Calculated properties

monoclinic In5GaAs6 in #8 was studied in AM05, where its formation energy equals -0.23 eV/atom.
Within DFT-r2SCAN, η-AuSn4 in #68 (+0.5% biaxial strain in the (001) plane) is found to have a volume of 25.7 Å³/atom. When unstrained AuSn4 (Aea2) is measured, the volume is 24.84 Å³/atom (diffraction).
Within SevenNet-0 (machine-learned potential), cubic perovskite BaFeO3 is found to have a volume of 13.1 Å³/atom. Experimentally, BaFeO3 (R3m) has a volume of 13.08 Å³/atom (293 K, diffraction).
α-germanium telluride in #160 (+0.8% biaxial strain in the (11-20) plane) was studied in DFT-PBEsol, where its strain normal to the (11-20) plane equals -0.358 %.
orthorhombic Ga4As3Bi in #25 was studied in PW91, where its density of states within about 0.2 eV of the Fermi level equals 0.014 states/eV per atom.
Within PBE+D3(BJ), hexagonal B2NP in #187 is found to have a bulk modulus of 91 GPa.
Within PET-OMat-S (machine-learned potential), AgCuPt in P3m1 is found to have a formation energy of -0.05 eV/atom.
rhombohedral In2GaAlP4 in #160 (on the lattice of In2GaAlAs4) was studied in DFT-PBEsol, where its mean electron effective mass equals 0.04 m_e.
Within PET-OMat-S (machine-learned potential), GaSc4N5 in I4/m is found to have a bulk modulus of 191 GPa.
orthorhombic Mo2VReS8 in #25 (+1.2% biaxial strain in the (010) plane) was studied in r2SCAN+D3(BJ), where its longest distance from Mo to its first shell of neighbours equals 2.420 Å and its strain normal to the (010) plane equals -0.196 %.
VSSe in P3m1 was studied in PBE+D3(BJ), where its volume equals 17.4 Å³/atom.
tetragonal Ba2NbZrO6 in #123 was studied in SevenNet-0 (machine-learned potential), where its lowest optical phonon at the zone centre (negative if imaginary) equals 72.66 cm⁻¹.
tetragonal Na2Al2SiAs in #99 was studied in PET-OMat-S (machine-learned potential) (remark: without LO-TO splitting), where its highest zone-center phonon frequency equals 327 cm-1.
Pt4GeSi3 in Pm was studied in optB86b-vdW, where its density of states within about 0.2 eV of the Fermi level equals 0.248 states/eV per atom.
monoclinic LiAsF4 in #12 was studied in PBE+D3(BJ), where its mean distance from the F site to its 3 nearest neighbours equals 2.109 Å.
orthorhombic Zn3SSe2 in #71 was studied in DFT-PBEsol, where its formation energy equals -0.46 eV/atom.
Within DFT-PBE, LiAgO in I4/mmm (remark: without LO-TO splitting) is found to have a highest zone-center phonon frequency of 582 cm-1.
Within DFT (LDA), wurtzite boron phosphide in #186 is found to have a volume of 11.3 Å³/atom. Measurements on BP (F-43m) find a volume of 11.68 Å³/atom (diffraction).
Within EAM (force field), orthorhombic FePtPdNi in #47 (+1.5% biaxial strain in the (010) plane, other dimensions held) is found to have an energy relative to the unstrained cell of 7.143 meV/atom and a mean in-plane stress, positive in tension of 5.733 GPa.
Within DFT-PBEsol, orthorhombic Pd5PtGe3 in #38 (+1.5% biaxial strain in the (001) plane) is found to have a longest distance from Ge to its first shell of neighbours of 2.742 Å and a strain normal to the (001) plane of -1.968 %.
Within DFT-PBEsol, tetragonal hafnium oxide in #137 (remark: doubtful) is found to have a static dielectric constant of 61.4. Experimentally, HfO2 (phase not stated) has a static permittivity of 25 (298 K).
Si2CO6 in C2 (+1.2% uniaxial strain along [010]) was studied in DFT (LDA), where its computed smallest direct gap equals 6.377 eV.
orthorhombic SrSbBr in #43 was studied in PET-MAD-S 1.6 (machine-learned potential), where its lowest optical phonon at the zone centre (negative if imaginary) equals 15.07 cm⁻¹.
β′-AgZn in Pm-3m was studied in MACE-MPA-0 (machine-learned potential), where its volume equals 16.1 Å³/atom. When it is measured, the volume is 15.72 Å³/atom (diffraction).